crystal & space group & system & method & remark & result & expt. \\
\hline
monoclinic O$_{3}$SiZn pyroxene & - & - & r²SCAN & - & optical dielectric constant calculated with r2SCAN 3.05 & - \\
monoclinic Cs$_{3}$GaSe$_{3}$ & P2$_{1}$/c, monoclinic & - & r²SCAN+rVV10 & - & shear modulus G 7 GPa; E-modulus 19 GPa & - \\
Zr2Ga3C4 & P63/mmc & - & r²SCAN & - & ΔH$_{f}$ -0.2 eV per atom & - \\
CsNdTe2 & R-3m & - & r²SCAN+rVV10 & - & ΔH$_{f}$ -1.7 eV per atom & - \\
orthorhombic InSe$_{5}$Sr$_{2}$Tm & Cmc2$_{1}$, orthorhombic & - & r²SCAN+rVV10 & 4f levels left out & calculated energy gap 1.8 eV & - \\
monoclinic Br$_{6}$GdK$_{3}$(100) surface & C2, monoclinic & - & r²SCAN+rVV10 & - & CO adsorption energy with the functional used in this calculation -0.277 eV & - \\
stannite CuInS$_{4}$Zn$_{2}$ & I$\bar{4}$2m, tetragonal & - & HSE & - & calculated E$_{g}$^dir 2.05 eV; calculated fundamental gap including spin–orbit effects 2.05 eV & - \\
monoclinic CuGeO$_{3}$ & P2$_{1}$/c, monoclinic & - & r²SCAN & - & ΔH$_{f}$ -1.3 eV per atom & - \\
stannite-type SnHgCu$_{2}$Te$_{4}$ & - & - & HSE06+D3 & - & calculated energy gap 0.5 eV & - \\
tetragonal GeSmTi(001) surface & I4/mmm, tetragonal & - & r²SCAN & - & E$_{vac}$ − E$_{F}$ 2.3 eV & - \\
Hf36CuSn18P17 & P-3m1 & - & GGA-PBEsol & - & atomic volume 20 Å³/atom & - \\
monoclinic Ca$_{3}$Nb$_{2}$O$_{8}$ & C2/m, monoclinic & - & r²SCAN & - & crystal density 3.80 g/cc; decomposition energy ΔE$_{d}$ (compound minus competing phases) 104 meV atom⁻¹; atomisation energy per atom 6.34 eV per atom & Ca3Nb2O8 (phase not stated): density 4.23 g/cm³ \\
monoclinic ordered CuAlTe$_{1.5}$Se$_{0.5}$(101) surface & C2, monoclinic & - & the study of adsorption in HSE06 (starting from r²SCAN+rVV10's structures) & - & C adsorption energy (HSE06) 4.58 eV & - \\
wurtzite CSi & - & - & r²SCAN & - & atomic volume 10 Å³/atom & volume 10.34 Å³/atom (diffraction) \\
BaCa2Al2Si2 & Immm & (001) surface & r²SCAN & on (001), next to Ca and Si & dissociation barrier of adsorbed H$_{2}$ (r2SCAN) 0.33 eV; DFT-r2SCAN reaction barrier for H$_{2}$ dissociation starting from the free molecule and clean surface 0.262 eV; final-state energy for H$_{2}$ dissociation onto adjacent sites (r2SCAN) -0.07 eV; H$_{2}$ dissociation TS energy (r2SCAN) 0.26 eV & - \\
Al2SiTe & I-42d & neutral Te vacancy, Te-rich & r²SCAN+rVV10 & - & formation enthalpy 3.9 eV & - \\
raspite (PbWO4) & P21/c & (10-2) surface & r²SCAN+rVV10 & - & surface energy per unit area 0.6 J/m^2 & - \\
rhombohedral BiSc$_{2}$Se & R$\bar{3}$m, rhombohedral & compare: mixture & BEEF-vdW against the same mixture relaxed again & - & E(compound) − E(competing-phase mixture) in BEEF-vdW 54 meV atom⁻¹ & - \\
monoclinic Cr$_{7}$Zr$_{6}$ & C2/m, monoclinic & - & r²SCAN & - & crystal density 6.40 g/cc; decomposition energy ΔE$_{d}$ (compound minus competing phases) 126 meV atom⁻¹; atomisation energy per atom 4.38 eV per atom; density of states at the Fermi level 0.89 per eV per atom & - \\
triclinic O$_{48}$Sc$_{11}$W$_{12}$Zn & P1, triclinic & - & r²SCAN+U & - & bulk modulus 210 GPa & - \\
triclinic Al$_{15}$Mg$_{24}$N$_{32}$Tl & P1, triclinic & non-spin-polarized & r²SCANh & - & crystal density 3.48 g/cc & - \\
hexagonal B$_{4}$NbTi(10$\bar{1}$3) surface & P6/mmm, hexagonal & - & r²SCAN+rVV10 & - & surface energy per unit area 3.3 J/m^2 & - \\
orthorhombic AlCNb$_{3}$ & Cmcm, orthorhombic & $\mathrm{Be_{i}}$ center & r²SCAN & - & binding energy of an extra beryllium atom to the host lattice -2.05 eV; volume change on inserting one Be atom 9.9 Å³; difference in total cell magnetic moment (with minus without one interstitial Be atom) 0.00 μ_B & - \\
Zr4ON3 & Cmmm & (201) surface & r²SCAN & - & E$_{vac}$ − E$_{F}$ 2.0 eV & - \\